Simulation summary

[rev-vdW-DF2] WMo3S6Te2 [Imm2, No. 44]: average volume per atom = 20 Å^3/atom
[LDA] 3C-carborundum [F-43m, No. 216]: average volume per atom = 10 Å^3/atom [lab value: volume = 10.35 Å³/atom (diffraction)]
[MACE-MPA-0 (machine-learned potential)] Ge2Sn [P3m1, No. 156]: average volume per atom = 27 Å^3/atom
[PBEsol] TiO2 [Fd-3m]: average volume per atom = 24 Å^3/atom [lab value: TiO2 (P42/mnm): volume = 10.38 Å³/atom (diffraction)]
[LDA] LuMo6S8 [R-3, No. 148]: average volume per atom = 17 Å^3/atom
[PBE] CuCl [I41/amd], +1.6% uniaxial strain along [100]: average volume per atom = 24 Å^3/atom [lab value: unstrained CuCl (P63mc): volume = 21.25 Å³/atom (diffraction)]
[LDA] ordered CdS0.5Se0.5 [P3m1, No. 156]: average volume per atom = 26 Å^3/atom
[Stillinger-Weber (force field)] Zn6STe5 [Cm], -1% biaxial strain in the (010) plane: average volume per atom = 27 Å^3/atom
[MACE-MPA-0 (machine-learned potential)] B2 MgAu [Pm-3m], at 4 GPa: average volume per atom = 17 Å^3/atom [lab value: MgAu (Pm-3m) at ambient pressure: volume = 17.48 Å³/atom (diffraction)]
[SevenNet-l3i5 (machine-learned potential)] KFeCr2O8 [C2/m, No. 12], ε_biax = +1% in the (001) plane: average volume per atom = 16 Å^3/atom
[r2SCAN+rVV10] GaB3N4 [Imm2], at 3 GPa: average volume per atom = 10 Å^3/atom
[PBEsol] layered perovskite Sr2MoO4 [I4/mmm], at 2 GPa: average volume per atom = 14 Å^3/atom
[PBEsol] scandium orthoarsenate [I-4, No. 82] (remark: doubtful): average volume per atom = 23 Å^3/atom
[rSCAN] Tl3AsSe2S [Cm]: average volume per atom = 29 Å^3/atom
[CHGNet 0.3.0 (machine-learned potential)] α′-Ag3In [Pm-3m], at 20 GPa: average volume per atom = 16 Å^3/atom [lab value: Ag3In (Pm-3m) at ambient pressure: volume = 17.79 Å³/atom (diffraction)]
[optB88-vdW] ordered Si0.5Ge0.5 [Cm, No. 8], pressurized to 3 GPa: average volume per atom = 22 Å^3/atom